Crystal	Space group	lab value	Method	Remark	Energy of formation [eV per atom]
B₂NAs	No. 115	-	PW91	-	-0.06
Ge₂NbSbTe₅	No. 156	-	rev-vdW-DF2	-	-0.09
Nd₄NiAs	No. 124	-	PBE	-	-0.47
TiZr₂TaSi₄	No. 47	-	PBE	doubtful: it includes the strain energy of another functional's geometry	-0.44
NaZnF₃	No. 62	formation enthalpy -1344 kJ/mol (powder, 298 K, solution calorimetry in nitric acid)	r2SCAN	-	-2.79
CaIn₂BiP	No. 186	-	PBE+D4	-	-0.38
NiIn2O4	I4/mmm	-	r2SCAN	-	-1.22
Mn₃InN	No. 221	-	PBEsol	doubtful	-0.20
Nb₅N₆	No. 193	-	rev-vdW-DF2	doubtful: it includes the strain energy of another functional's geometry	-1.36
ordered Hf₂TiSi₀.₅Ge₀.₅O₈	No. 115	-	PBEsol	-	-3.09
Ce₃HfO₈	No. 123	-	SevenNet-l3i5 (machine-learned potential)	-	-3.42
HfO₂	No. 12	HfO2 (phase not stated): formation enthalpy -271.5 kcal/mol (298 K)	LDA	-	-3.92
SnMo₂VS₈	No. 187	-	LDA	doubtful: it includes the strain energy of another functional's geometry	-0.95
Bi₇AsSe₄	No. 156	-	PBE+D4	doubtful: it includes the strain energy of another functional's geometry	-0.17
Li₂VS₂	No. 115	-	PBE	-	-0.95
Y3Sc2InN6	P3m1	-	WC	doubtful: it includes the strain energy of another functional's geometry	-1.83
Ga₂AlP₃	No. 8	-	SevenNet-0 (machine-learned potential)	-	-0.50
MnReS₄	No. 10	-	LAK	doubtful: it includes the strain energy of another functional's geometry	-0.30
MgCu₃O₄	No. 38	-	PBEsol	-	-0.97
Ba4MgZr5O15	Cmmm	-	PBEsol	doubtful: it includes the strain energy of another functional's geometry	-3.36
BiSbSe₃	No. 5	-	r2SCAN	doubtful: it includes the strain energy of another functional's geometry	-0.28
BaSrHfPbO₆	No. 131	-	MS2	doubtful: it includes the strain energy of another functional's geometry	-2.66
Al₂PBr	No. 187	-	MACE-MPA-0 (machine-learned potential)	doubtful: it includes the strain energy of another functional's geometry	-0.24
Ti₃CrN₄	No. 12	-	PBE	doubtful: it includes the strain energy of another functional's geometry	-1.61
AuGaS₃	No. 9	-	PBE+D3(BJ)	doubtful: it includes the strain energy of another functional's geometry	-0.26
W₃Re	No. 166	-	PBE	-	0.05
TiWIrCu	P4mm	-	PBEsol	-	-0.09
IrNi3Si4	Pm	-	PET-OMat-S (machine-learned potential)	-	-0.53
Ag₅CuSn₂	No. 25	-	PBEsol	doubtful: it includes the strain energy of another functional's geometry	-0.01
RbKO	P4/nmm	-	PBEsol	-	-0.92
SrZn2Ge2	I4/mmm	-	SevenNet-0 (machine-learned potential)	-	-0.39
LaLuAl₂O₆	No. 121	-	PBE	-	-3.28